Computed values

Task: estimate the DFT (PBE) result for Au2BiSbS4 (space group Cc, no. 9) (+1.5% uniaxial deformation along [001], cell otherwise fixed).
Answer: calculated VBM–CBM gap 1.3 eV

Q: What does HSE06@PBE give for lanthanum lutetium oxide (LaLuO3) (space group P2_1/m, no. 11)?
A: The calculated VBM–CBM gap is 5.9 eV.
Experiment gives LaLuO3 (Pnma) an optical gap of 5.6 eV (at an unstated temperature, on a single crystal).